r2SCAN run on tetragonal Cl5KSn2 [I4/mcm] finished: calculated density = 3.33 g/cm³, signed distance to the hull of all other phases (positive above) = -9 meV atom⁻¹, crystal binding energy relative to isolated atoms = 3.18 eV per atom
r2SCAN+rVV10 run on cubic Ca3Cl9Sb [Pm-3m] finished: ΔE_f = -2.10 eV per atom
r2SCAN run on monoclinic Ca2O6OsRh [P21/c] finished: largest atomic magnetic moment = 1.23 μ_B, saturation magnetization = 0.00 T, energy advantage of parallel spin alignment over the best alternative arrangement = -8.2 meV per magnetic atom
PBE run on hexagonal PdSbY [P63mc] finished: theoretical VBM–CBM gap = 0.00 eV
r2SCAN+rVV10 run on tetragonal Br4K2Ni [I4/mmm] finished: total magnetic moment per atom = 0.00 μB per atom
r2SCAN+U run on monoclinic Be2FeO8P2 [C2] finished: atomic volume = 10.5 Å³/atom
r2SCAN+D3 run on monoclinic MgBr2·9H2O [C2/c] finished: ΔE_f = -1.17 eV per atom
r2SCAN+rVV10 run on monoclinic rubidium oxide (Rb2O) [P21/c] finished: atomic volume = 24.9 Å³/atom; vs expt.: Rb2O (Fm-3m): volume = 25.52 Å³/atom (diffraction)
r2SCAN run on orthorhombic AsCoMn [Pnma] finished: largest atomic magnetic moment = 3.75 μ_B, saturation magnetization = 0.00 T, absolute spin polarisation at the Fermi level = 0.0 %, energy advantage of parallel spin alignment over the best alternative arrangement = -11 meV per magnetic atom
r2SCAN run on Sc3CoNi2Sb3 [I-4m2] finished: relative excess of N(E) just below E_F over N(E) just above = 34 %, smaller of the densities of states just below and just above the Fermi level = 0.31 per eV per atom
r2SCAN run on MgPb [R-3m] finished: calculated density = 7.39 g/cm³, signed distance to the hull of all other phases (positive above) = 48 meV atom⁻¹, crystal binding energy relative to isolated atoms = 2.35 eV per atom, D(E_F) = 0.27 per eV per atom
r2SCAN+rVV10 run on orthorhombic cesium stannate (Cs2SnO3) [Cmc21] finished: calculated density = 4.82 g/cm³, crystal binding energy relative to isolated atoms = 3.99 eV per atom
HSEsol run on rhombohedral Br6CsGe2Tl [R3m] finished: total magnetic moment per atom = 0.00 μB per atom
r2SCAN run on tetragonal Cu4O13Re3 [P-42m] finished: total magnetic moment per atom = 0.05 μB per atom
r2SCAN+U run on monoclinic BaCoF5 [C2/m] finished: atomic volume = 13.8 Å³/atom
r2SCAN run on tetragonal IrLaSi3 [I4mm] finished: lowest plasma frequency ω_p along any direction = 4.00 eV, max. eigenvalue of the ω_p tensor = 4.08 eV, r.m.s. velocity on the Fermi surface = 6.03 10⁵ m/s, resistivity–mean free path product = 19.2 10⁻¹⁶ Ω m², resistivity times electron mean free path along the axis where the product is smallest = 17.8 10⁻¹⁶ Ω m², ρ × λ (worst-case axis) = 20.0 10⁻¹⁶ Ω m²